{"compound": "M'-yttrium orthotantalate", "method": "r²SCAN", "mean atomic volume [Å3/atom]": 12.3, "expt.": "volume = 12.22 Å³/atom (diffraction)"}
{"compound": "orthorhombic KLaTi2O6", "space_group": "#44", "method": "r²SCAN", "mean atomic volume [Å3/atom]": 11.9}